{"formula": "orthorhombic Sc2HfTe4 (scandium hafnium telluride)", "sg": "Cmmm", "xc": "BEEF-vdW", "average volume per atom [Å^3/atom]": 28.5}
{"formula": "tetragonal ordered SrMg0.5Zn0.5", "sg": "P4mm", "xc": "r2SCAN", "average volume per atom [Å^3/atom]": 33.8}
{"formula": "monoclinic CsAgAu2Se2 (cesium silver gold selenide)", "sg": "C2/m", "xc": "PET-OMat-S (machine-learned potential)", "lowest zone-center optical phonon frequency (negative if imaginary) [cm⁻¹]": 31.69}
{"formula": "tetragonal Co-Ni-Al compound CoNiAl4", "sg": "P4/mmm", "xc": "LDA", "average DOS within approximately ±0.4 eV of the Fermi level [states/eV per atom]": 0.533, "highest zone-center phonon frequency of the computed cell [cm⁻¹]": 344.5}
{"formula": "hexagonal Ni2SnSb (nickel tin antimonide)", "sg": "P-6m2", "case": "+2.4% biaxial strain in the (0001) plane", "xc": "vdW-DF3-opt2", "average DOS within approximately ±0.2 eV of the Fermi level [states/eV per atom]": 0.511, "avg. Fermi velocity vF [10⁵ m/s]": 6.468, "strain energy per atom [meV per atom]": 10.90, "average in-plane stress (σxx + σyy)/2 (tensile > 0) [GPa]": 4.540}
{"formula": "rutile-type TaO2", "xc": "PBEsol+SOC", "average DOS within approximately ±0.2 eV of the Fermi level [states/eV per atom]": 0.419}
{"formula": "cubic Tl3VSe4 (thallium vanadium selenide)", "sg": "I-43m", "case": "+3% biaxial strain in the (111) plane", "xc": "PBEsol", "strain energy per atom [meV per atom]": 4.013, "average in-plane stress (σxx + σyy)/2 (tensile > 0) [GPa]": 0.813}
{"formula": "orthorhombic InGaO3 (indium gallium oxide)", "sg": "Cmc2_1", "case": "+0.75% uniaxial strain along [100]", "xc": "rVV10", "average volume per atom [Å^3/atom]": 12.9, "experimental value": "unstrained InGaO3 (P63/mmc): volume 11.42 Å³/atom (diffraction)"}
{"formula": "double perovskite Ba2ScTaO6", "xc": "GW (G₀W₀@HSE06)", "calculated band-gap energy [eV]": 5.26, "experimental value": "band gap 4.66 eV (powder, diffuse reflectance)"}
{"formula": "hexagonal Ti-Cu-In compound TiCuIn", "sg": "P6_3/mmc", "xc": "PBEsol", "ΔHf [eV/atom]": -0.13}
{"formula": "cubic V-Mo-Ir compound V2MoIr", "sg": "Fm-3m", "xc": "r2SCAN+SOC", "remark": "doubtful", "avg. Fermi velocity vF [10⁵ m/s]": 2.862}
{"formula": "monoclinic K2CdSnS3Se", "sg": "Cm", "xc": "r2SCAN", "remark": "without LO-TO splitting", "ω_max(Γ) [cm⁻¹]": 344}